Computed values

Calculations on sodium lanthanum titanate (NaLaTi2O6) (space group I-42m) (uniaxial strain ε = -0.75% along [001]) with WC yield a theoretical VBM–CBM gap of 2.1 eV.
With PBE, we obtain for As2Hg3PSr3 (space group P-6) (at the lattice parameters of Ca3Hg3As2P) a theoretical VBM–CBM gap of 0.0 eV.
Calculations on Ge3O8Zr (space group C222) (-3% (100) biaxial strain) with HSE06@PBE yield a theoretical VBM–CBM gap of 4.4 eV.
Experiment gives Li2GeO3 (Cmc21) an optical gap of 6.0 eV. Calculations on lithium metagermanate (Li2GeO3) (space group Cmc2_1) with HSE06@PBE yield a theoretical VBM–CBM gap of 5.6 eV.
Measurements on unstrained C (phase not stated) find a band gap of 5.48 eV (0 K, indirect). With LDA, we obtain for lonsdaleite (C) (space group P63/mmc) (+1% biaxial strain in the (0001) plane) a theoretical VBM–CBM gap of 3.2 eV.
With HSE06@PBE, we obtain for aluminum orthotantalate (AlTaO4) (space group C2/m) ([010], [001] shear strain component = +4.5%) a theoretical VBM–CBM gap of 5.9 eV.
With GW (G0W0@PBEsol), we obtain for ScPb2TaO6 (space group Pmm2) (+2% uniaxial strain along [001]) a theoretical VBM–CBM gap of 3.5 eV.
With SCAN, we obtain for AsInPSb (space group Pmm2) (at the lattice parameters of InGaPAs) a theoretical VBM–CBM gap of 0.0 eV.
Calculations on Mo5N8W3 (space group P-6m2) (at a pressure of 4 GPa) with r²SCAN+rVV10 yield a theoretical VBM–CBM gap of 0.0 eV.
Calculations on Al3CoIrNi (space group P4mm) with r2SCAN yield a theoretical VBM–CBM gap of 0.0 eV.
With PBEsol, we obtain for CeLaSb2Te2 (space group P4mm) (-1.5% uniaxial strain along [100]) a theoretical VBM–CBM gap of 0.0 eV.
With PBE, we obtain for an isolated sheet of Ge2S5SbSc (uniaxial ε = +2% along the shortest lattice translation) a theoretical VBM–CBM gap of 0.9 eV.
With r²SCAN+D3(BJ)-ATM+SOC, we obtain for C4NbTaVZr (space group R3m) (+1% (0001) biaxial strain) a theoretical VBM–CBM gap of 0.0 eV.
Calculations on Mg3SeTe2 (space group P3m1) with PBEsol yield a theoretical VBM–CBM gap of 1.8 eV.
Measurements on GaAl2N3 (alloy, P63mc) find a band gap of 4.87 eV (film, optical transmittance and reflectance). With r2SCAN, we obtain for GaAl2N3 (space group Cm) a theoretical VBM–CBM gap of 3.7 eV.
Calculations on Al2GaInN4 (space group Cm) (+1% (001) biaxial strain) with HSE06@PBE yield a theoretical VBM–CBM gap of 2.9 eV.
With LAK, we obtain for Sn7Ge3Si2 (space group P3m1) (-2.4% uniaxial strain along [1-100]) a theoretical VBM–CBM gap of 0.0 eV.
Calculations on Co4Fe3Pd4Pt (space group Pmm2) with LDA yield a theoretical VBM–CBM gap of 0.0 eV.
In experiments on unstrained BP (zinc blende, F-43m), the band gap is 2.0 eV. Calculations on zinc-blende BP (space group F-43m) (+2.25% biaxial strain in the (001) plane, other dimensions held) with HSE06 yield a theoretical VBM–CBM gap of 1.7 eV.
As measured, unstrained La2O3 (P-3m1) has a band gap of 6.0 eV (approximate). Calculations on hexagonal lanthanum sesquioxide (+2% strain along [1-100], no Poisson relaxation) with PBE yield a theoretical VBM–CBM gap of 3.7 eV.
In the lab, ScN (rock salt, Fm-3m) shows a band gap of 1.2 eV (ARPES). Calculations on h-ScN (space group P63/mmc) (started as wurtzite) with PBE0 yield a theoretical VBM–CBM gap of 2.2 eV.
With GW (G0W0@PBE), we obtain for TiNiSi (space group F-43m) (-3.6% biaxial strain in the (110) plane, other dimensions held) a theoretical VBM–CBM gap of 1.0 eV.
With PBE, we obtain for Na2Te (space group P63/mmc) a theoretical VBM–CBM gap of 1.0 eV.
With TPSS, we obtain for AsGaP2Sb2 (space group Imm2) (at the lattice parameters of In2GaP2As) a theoretical VBM–CBM gap of 0.0 eV.